Calculated properties

crystal & symmetry & case & functional & remark & result & experiment \\
\hline
W2MoSi6 & C2/m & - & PBEsol & - & average volume per atom 13.4 Å³ per atom & - \\
GeC$_{5}$Si$_{2}$ & Cm, no. 8 & uniaxial ε_[100] = +2%, ε$_{⊥}$ = 0 & revPBE & - & calculated minimum direct band gap 1.671 eV & - \\
fcc copper & - & - & RPBE & - & elastic tensor component C$_{44}$ 72.37 GPa; polycrystalline Poisson's ratio ν (Hill average) 0.332; polycrystalline longitudinal sound velocity 4.681 km/s; S-wave velocity of the polycrystalline material 2.348 km/s; Θ$_{D}$ (elastic) 338.6 K & C44 75 GPa (from elastic measurements), Poisson's ratio 0.326, longitudinal speed of sound 5010 m/s (298 K, rolled), transverse speed of sound 2.25 km/s (torsion wave in bar), Debye temperature 343 K (calorimetric, low temperature) \\
Zr$_{6}$FeTeS & P$\bar{6}$, no. 174 & - & LAK & doubtful: it includes the strain energy of another functional's geometry & ΔE$_{f}$ -0.48 eV/atom & - \\
ScB$_{5}$P$_{6}$ & P$\bar{6}$2m, no. 189 & using the AlB$_{5}$P$_{6}$ cell parameters & LDA & doubtful & DOS within ~0.4 eV of E$_{F}$ 0.127 states/eV per atom & - \\
Mg$_{2}$Al$_{5}$ & I4/mmm, no. 139 & uniaxial ε_[110] = +2.4%, ε$_{⊥}$ = 0 & WC & - & calculated band gap 0.00 eV & - \\
Mg4SnSiO8 & F-43m & - & WC & doubtful: it includes the strain energy of another functional's geometry & ΔE$_{f}$ -2.54 eV/atom & - \\
CoCu & P-6m2 & - & PBEsol & - & ΔE$_{f}$ 0.16 eV/atom & - \\
ordered Cd$_{0.5}$Zn$_{0.5}$S & P$\bar{4}$m2, no. 115 & - & RPBE & - & calculated band gap 1.55 eV & - \\
cubic strontium titanium oxide & Pm$\bar{3}$m, no. 221 & uniaxial strain ε = +1% along [111] & LDA & doubtful & lowest zone-center optical phonon frequency (negative if imaginary) -72.25 1/cm & - \\
L12 TiCo3 & Pm-3m & - & PBEsol & - & mass per unit volume 8.330 g/cm³; mean distance to the closest neighbouring atom 2.511 Å; lattice parameter along the a axis 3.551 Å; mean distance d$_{avg}$ of the 12 nearest atoms from the Ti site 2.511 Å & a = 3.613 Å (cubic) \\
LaNbO4 & P2/c & - & WC & doubtful: it includes the strain energy of another functional's geometry & ΔE$_{f}$ -3.38 eV/atom & - \\
ordered Sn$_{0.25}$Si$_{0.75}$C & P$\bar{4}$3m, no. 215 & uniaxial strain ε = -0.8% along [111] & GFN1-xTB (tight binding) & - & CBM effective mass 0.52 mₑ & - \\
BaPbZr2O6 & Amm2 & at 3 GPa & PBEsol & - & average volume per atom 14.3 Å³ per atom & - \\
β-Y2Si2O7 & C2/m & -0.8% uniaxial strain along [001] & PBE & - & lattice parameter along the a axis 6.927 Å; length of lattice vector b 9.094 Å; length of lattice vector c 4.743 Å; mass per unit volume 3.930 g/cm³; mean distance to the closest neighbouring atom 1.755 Å; minimum first-shell distance around O 1.638 Å & Y2Si2O7 (C2/m): a = 6.9, b = 8.98, c = 4.72 Å (on the paper's own axes); unstrained Y2Si2O7 (keiviite, monoclinic, thortveitite group, C2/m): density 4.05 g/cm³ \\
open-framework Si (Si24) & Cmcm & -3% biaxial strain in the (100) plane & PBEsol & doubtful: the gap is so narrow that the bands may be inverted & CBM effective mass 0.31 mₑ & unstrained Si (phase not stated): electron mass 0.19 m_e (light electrons (smaller of two masses)) \\
CaHfNP & R3m, no. 160 & - & PBE & - & ΔE$_{f}$ -1.28 eV/atom & - \\
BaF2 & Fm-3m & on the lattice of SrF2 & PBEsol & - & mean distance to the closest neighbouring atom 2.497 Å; mean distance d$_{avg}$ of the 8 nearest atoms from the Ba site 2.497 Å & - \\
L12 LiAl$_{3}$ & - & uniaxial strain ε = +1.5% along [111] & PBEsol & - & lattice parameter along the a axis 4.020 Å; mass per unit volume 2.248 g/cm³; mean distance to the closest neighbouring atom 2.825 Å; minimum first-shell distance around Li 2.825 Å; longest Li–neighbour distance in the first coordination sphere 2.860 Å; mean transverse strain ε$_{trans}$ -0.369 % & unstrained LiAl3 (δ' (L1_2), Pm-3m): a = 4.01 Å (precipitate in Al-Li alloys) \\
Ni$_{3}$Fe & R$\bar{3}$m, no. 166 & - & PBEsol & - & average volume per atom 10.6 Å³ per atom & Ni3Fe (Pm-3m): volume 11.14 Å³/atom (diffraction) \\
CuZnO2 & P4/nmm & - & SCAN & - & DOS within ~0.2 eV of E$_{F}$ 0.298 states/eV per atom & - \\
TiS2 & P-3m1 & - & rev-vdW-DF2 & - & ΔE$_{f}$ -1.48 eV/atom & formation enthalpy -426.9 kJ/mol (powder, combustion calorimetry) \\
Hf2CN & P4/mmm & -2.4% biaxial strain in the (001) plane, other dimensions held & PBE & - & calculated band gap 0.00 eV & - \\
Zr$_{3}$Sc & Pm$\bar{3}$m, no. 221 & - & LDA & - & density of states at the Fermi level 1.433 states/eV per atom & - \\